DFT results

the strontium ruthenium mercury hydride SrRuHgH6 in R3m, no. 160 was studied in AM05, where its elastic Debye temperature θ_D equals 269.2 K. the zirconium vanadium carbide ZrV2C2 in R-3m, no. 166 was studied in hybrid DFT (HSE06), where its C33 equals 455.2 GPa, its C44 equals 77.62 GPa, its Poisson's ratio from the Hill-averaged bulk and shear moduli equals 0.280, its polycrystalline P-wave velocity equals 7.950 km s⁻¹, its v_t (polycrystal) equals 4.397 km s⁻¹ and its elastic Debye temperature θ_D equals 645.1 K. BaFe2O6 in P-31m was studied in hybrid DFT (HSE06) (remark: not the ground state), where its m_h* (harmonic average over directions) equals 0.874 mₑ, its shear modulus (VRH average) equals 46.47 GPa, its E_VRH equals 121.5 GPa, its C11 equals 203.5 GPa, its C12 equals 77.68 GPa and its C13 equals 63.18 GPa. L21 ZrCu2In (pressurized to 2 GPa) was studied in DFT (LDA), where its DOS within ~0.2 eV of E_F equals 0.314 states/eV per atom and its average electron speed at the Fermi level equals 7.126 10⁵ m/s. ordered Pt5Sn0.5Ge0.5 in P-1, no. 2 was studied in PET-OMAD-S (machine-learned potential), where its mean atomic volume equals 15.4 Å³/atom. the strontium scandium indium oxide Sr2Sc3InO8 in Cm, no. 8 (+2.25% (100) biaxial strain) was studied in hybrid DFT (HSE06), where its largest O–ligand distance in the first coordination shell equals 2.318 angstrom and its (100) out-of-plane strain equals -1.760 %. Mg3PdGa2Al3 intermetallic in P-62m, no. 189 was studied in r²SCAN+SOC, where its mean atomic volume equals 17.7 Å³/atom. Within DFT (LDA), the barium strontium manganese oxide Ba2SrMn2O8 in R-3m, no. 166 is found to have a net magnetic moment μ of 0.31 μB per atom. Within hybrid DFT (HSE06), Rb2Ra2S2O in Cm, no. 8 is found to have a highest Γ-point phonon frequency of the simulation cell of 300.1 cm-1 and an energy relative to the composition-weighted average of Rb2Ra2O3 and Rb2Ra2S3 in their C2/m forms of 23.82 meV per atom. Within DFT (r2SCAN), NaCl-type cadmium(II) selenide (-2.4% (110) biaxial strain) is found to have a mean atomic volume of 22.4 Å³/atom. In experiments on unstrained CdSe (P63mc), the volume is 28.05 Å³/atom (diffraction). the sodium indium gallium chloride NaIn2GaCl4 in P2/m, no. 10 was studied in MACE-MPA-0 (machine-learned potential) (remark: without LO-TO splitting), where its highest optical phonon frequency at Γ equals 145 cm-1. Within DFT (LDA), the molybdenum aluminum boride MoAlB4 in P6/mmm, no. 191 is found to have a lowest ω_opt(Γ) (< 0 if imaginary) of 142.2 cm-1.